Simulation summary

With SG4, we obtain for a tellurium-on-arsenic substitution in GaAlPAs (Pmm2) (Te doping level: 10%) a calculated largest gap near EF of 0.930 eV and a calculated occupied-unoccupied gap of 0.000 eV.

Calculations on an aluminum-on-gallium substitution in Ga2Se2Te (I41md) (Al doping level: 12.5%) with MVS yield a calculated largest gap near EF of 2.719 eV and a calculated occupied-unoccupied gap of 2.719 eV.

Calculations on a gallium-on-titanium substitution in LiNbO3-type MgTiO3 (1 of 8 replaced) with DD-r2SCANH yield a calculated largest gap near EF of 4.613 eV, a calculated occupied-unoccupied gap of 0.000 eV, a net magnetic moment of the simulation cell (spin only) of 1 μ_B and a highest spin moment of any atom of 0.261 μ_B. As measured, undoped MgTiO3 (geikielite, R-3) has a band gap of 3.7 eV.

With DD-PBE0, we obtain for a fluorine-on-oxygen substitution (site 5 of 12) in RbHSeO4 (P1) (F doping level: 4.17%) (remark: doubtful) a calculated largest gap near EF of 5.087 eV.

With r2SCAN+D3(BJ), we obtain for Sr2PdTeO6 (C2/m) a calculated largest gap near EF of 1.782 eV and a calculated occupied-unoccupied gap of 1.782 eV.

With vdW-DF2, we obtain for a scandium-on-barium substitution (6-fold site) in mazorite (Ba3P2O8) (Sc doping level: 8.33%) (remark: doubtful: the cells may differ in a second way, such as a distortion that only some of them made, so their differences needn't come from the stated change) a calculated largest gap near EF of 4.585 eV and a calculated occupied-unoccupied gap of 0.000 eV.

Calculations on BaNb2O6 (Pbam) with HSE06 yield a calculated largest gap near EF of 4.139 eV and a calculated occupied-unoccupied gap of 4.139 eV. Experimentally, BaNb2O6 (C2221) has a band gap of 3.77 eV (powder, diffuse reflectance).

Calculations on a tungsten-on-niobium substitution in TaNbO5 (C2/m) (1 of 4 replaced) with WC yield a calculated largest gap near EF of 1.731 eV and a calculated occupied-unoccupied gap of 0.000 eV.

Calculations on the neutral nitrogen vacancy (site 1 of 3) in In2Al2N3P (Pm) (-2.4% biaxial epitaxial strain on (001) (ordered-phase indexing), 32-atom simulation cell) with PBEsol+D3(BJ) yield a calculated largest gap near EF of 0.702 eV and a calculated occupied-unoccupied gap of 0.000 eV.

Calculations on Cl substituting for O (site 3 of 4) in Mg5ZnO6 (Pmmm) (1 in 24) with mBJ yield a calculated largest gap near EF of 4.659 eV and a calculated occupied-unoccupied gap of 0.000 eV.

Calculations on Lu3Al5O12 (Ia-3d) with DD-RSH-CAM yield a calculated largest gap near EF of 8.451 eV and a calculated occupied-unoccupied gap of 8.451 eV. Experimentally, Lu3Al5O12 (Ia-3d) has a band gap of 7.0 eV (garnet).

Calculations on a cadmium-on-lithium substitution in Li2H6PtO6 (P-3) (1 of 6 replaced) with HSE06+D3(BJ) yield a calculated largest gap near EF of 3.242 eV, a calculated occupied-unoccupied gap of 0.000 eV, a net magnetic moment of the simulation cell (spin only) of 0.998 μ_B and a highest spin moment of any atom of 0.216 μ_B.

With HSE06, we obtain for a selenium-on-oxygen substitution (4-fold site) in perovskite YGaO3 (Pnma) (1 of 24 replaced) a calculated largest gap near EF of 4.414 eV and a calculated occupied-unoccupied gap of 4.414 eV.

Calculations on a gallium-on-cadmium substitution (site 4 of 4) in MgCd2S3 (P3m1) (1 of 12 replaced) with mBEEF yield a calculated largest gap near EF of 1.975 eV and a calculated occupied-unoccupied gap of 0.000 eV.

Calculations on B3 BeS with HISS yield a calculated largest gap near EF of 4.576 eV and a calculated occupied-unoccupied gap of 4.576 eV. In experiments on BeS (F-43m), the band gap is 5.5 eV.

With CAM-B3LYP+SOC, we obtain for a neutral Si-on-Sn antisite in SnGe10Si (P3m1) (48-atom cell) a calculated largest gap near EF of 2.409 eV and a calculated occupied-unoccupied gap of 2.409 eV.